DFT results

crystal, space group, system, method, remark, result, measured
MgGeP2, I-42d, -, r2SCAN+D3(BJ)-ATM, -, volume 21.8 Å³ per atom, -
Hf4SiC2S, P-6m2, -, AM05, -, ΔH_f -1.10 eV/atom, -
C2HgN2S2, P21/c, -, rVV10, -, minimum optical phonon frequency ω_min at the Γ point (imaginary modes negative) 20.11 1/cm, -
TeAt, P-1, -, BEEF-vdW, doubtful: it relaxed to a cell whose proportions differ from the given one's by over 8%; without LO-TO splitting, maximum zone-center phonon frequency (no LO-TO splitting) 162 1/cm, -
D0a TiCu3, -, -3% uniaxial deformation along [010], DFT-r2SCAN, -, volume 12.5 Å³ per atom, -
TaNbRh2In, Cmcm, -, DFT-HSE06, -, theoretical band gap 0.00 eV, -
fct FePt, -, "+3% [100] uniaxial strain, lateral dimensions fixed", DFT-HSE06, -, total magnetic moment per atom 1.87 μ_B/atom, unstrained FePt (P4/mmm): net moment 1.7 μB/atom
MgLa2Y, P4mm, -0.8% (001) biaxial strain, DFT-PBEsol, -, electronic density of states near the Fermi level (within about 0.2 eV) 1.254 states/eV per atom; average v_F 2.838 10⁵ m/s; ΔE vs. the undeformed cell 0.285 meV atom⁻¹; average in-plane stress (tensile positive) -0.220 GPa, -
LaAg4In, F-43m, -, DFT-r2SCAN, -, minimum optical phonon frequency ω_min at the Γ point (imaginary modes negative) 49.19 1/cm, -
Fr2K3I2Br3, C2/m, -, DFT-r2SCAN, -, mass density 3.771 g cm⁻³; average distance from each atom to its closest neighbor 3.391 Å; unit-cell parameter a 18.06 Å; b 4.971 Å; cell parameter along the c axis 12.82 Å; cell angle beta (conventional cell) 126.0 deg, -
B2NP, P-4m2, -, PBEsol+D4, -, ΔH_f -0.48 eV/atom, -
MgZrRu4, F-43m, +2% (001) biaxial strain, DFT-r2SCAN, -, electronic density of states near the Fermi level (within about 0.2 eV) 1.055 states/eV per atom; ΔE vs. the undeformed cell 5.141 meV atom⁻¹; average in-plane stress (tensile positive) 2.709 GPa, -
Pb3SnS4, R-3m, at 4 GPa, DFT-PBEsol, -, volume 23.7 Å³ per atom, -
Eu4STe3, C2/m, -, MACE-MPA-0 (machine-learned potential), -, minimum optical phonon frequency ω_min at the Γ point (imaginary modes negative) 56.19 1/cm, -
wurtzite GaN, P63mc, +4.5% shear strain between [1-100] and [11-20], PET-MAD-S 1.6 (machine-learned potential), without LO-TO splitting, maximum zone-center phonon frequency (no LO-TO splitting) 682 1/cm, "unstrained GaN (P63mc): highest zone-centre phonon 692 cm⁻¹ (300 K, inelastic x-ray scattering)"
CuPdP, F-43m, -, HSE12s, -, electronic density of states near the Fermi level (within about 0.2 eV) 0.394 states/eV per atom; average v_F 9.824 10⁵ m/s, -
WZ InP, -, -, PBEsol on HSE06 bands+SOC, -, basal-plane hole mobility at 300 K 152.8 cm2/V·s; c-axis hole mobility at 300 K 100.5 cm2/V·s; hole mobility parallel to the applied stress at 300 K 152.8 cm2/V·s; average hole mobility perpendicular to the stress at 300 K 126.6 cm2/V·s, "InP (F-43m): hole mobility 200 cm²/(V s) (300 K, handbook's upper value for pure samples); InP (cubic, F-43m): hole mobility 150 cm²/(V s) (300 K); InP (phase not stated): hole mobility 150 cm²/(V s) (300 K, pure material)"
In7As5Sb2, I-4m2, -, DFT (LDA), doubtful: it includes the strain energy of another functional's geometry, ΔH_f -0.17 eV/atom, -
ZnAl4Sb4S, R3m, -, PET-OMat-S (machine-learned potential), -, minimum optical phonon frequency ω_min at the Γ point (imaginary modes negative) 36.28 1/cm, -
W6PtAl, Pm-3, on the lattice of Nb6PtAl, DFT-PBEsol, -, ρ(300 K) 54.7 μΩ cm, -
InB3P2Sb2, C2, -, DFT-r2SCAN, -, volume 17.8 Å³ per atom, -
ScPd4Au, F-43m, -, DFT-PBEsol, -, B_0 169 GPa, -
ilmenite NiTiO3, R-3, +4.5% uniaxial strain along [1-100], rigid-ion Morse (force field), not the ground state; without LO-TO splitting, maximum zone-center phonon frequency (no LO-TO splitting) 794 1/cm, "unstrained NiTiO3 (R-3): highest zone-centre phonon 705 cm⁻¹ (powder, Raman spectroscopy)"
NbZnPt2, P4/mmm, -, r2SCAN+SOC, -, electronic density of states near the Fermi level (within about 0.2 eV) 0.687 states/eV per atom, -